Simulation summary

We ran GGA-PBE on Si2N2O [Cmc21] (+1.2% [010] uniaxial strain) (remark: without LO-TO splitting) and found that its highest-frequency Γ mode without LO–TO splitting is 1044 cm⁻¹.
We ran GGA-PBEsol on CdZn3S3Se [Pm] ((001) biaxial strain, ε_∥ = +1.5%, ε_⊥ = 0) (remark: without LO-TO splitting) and found that its highest-frequency Γ mode without LO–TO splitting is 316 cm⁻¹.
When MgCdPI [P3m1] (-1% equibiaxial strain in (0001)) is calculated with PBE+D3(BJ) (remark: without LO-TO splitting), the highest-frequency Γ mode without LO–TO splitting is 401 cm⁻¹.
When a 2D form of ordered In0.5Ga0.5S (isotropic in-plane strain of -0.5%) is calculated with MACE-MPA-0 (machine-learned potential) (remark: without LO-TO splitting), the highest-frequency Γ mode without LO–TO splitting is 304 cm⁻¹.
We ran spline MEAM (force field) on hexagonal diamond Si [P63/mmc] (+1.2% equibiaxial strain in (0001)) (remark: without LO-TO splitting) and found that its highest-frequency Γ mode without LO–TO splitting is 498 cm⁻¹. In the lab, unstrained Si (4-layer polytype, P63/mmc) shows a highest zone-centre phonon of 516 cm⁻¹ (powder, Raman at room temperature).
We ran MACE-MPA-0 (machine-learned potential) on ordered Hf0.25Zr0.75O2 [Immm] (remark: without LO-TO splitting) and found that its highest-frequency Γ mode without LO–TO splitting is 729 cm⁻¹.
When LiGaAsCl [I212121] is calculated with GGA-PBE (remark: without LO-TO splitting), the highest-frequency Γ mode without LO–TO splitting is 315 cm⁻¹.
When In3BP2As2 [R3m] is calculated with r2SCAN meta-GGA (remark: without LO-TO splitting), the highest-frequency Γ mode without LO–TO splitting is 700 cm⁻¹.
When GeSi2 [C2/m] is calculated with DFT-LDA (remark: without LO-TO splitting), the highest-frequency Γ mode without LO–TO splitting is 510 cm⁻¹.
We ran MACE-MPA-0 (machine-learned potential) on LaYSc2O6 [P4/mmm] (remark: without LO-TO splitting) and found that its highest-frequency Γ mode without LO–TO splitting is 796 cm⁻¹.
When KCaBr2I [Pmma] is calculated with GGA-PBE (remark: without LO-TO splitting), the highest-frequency Γ mode without LO–TO splitting is 196 cm⁻¹.
When HgCd2SeTe2 [I-4m2] (same cell size and shape as HgZn2SeTe2) is calculated with PBEsol+D3(BJ) (remark: without LO-TO splitting), the highest-frequency Γ mode without LO–TO splitting is 239 cm⁻¹.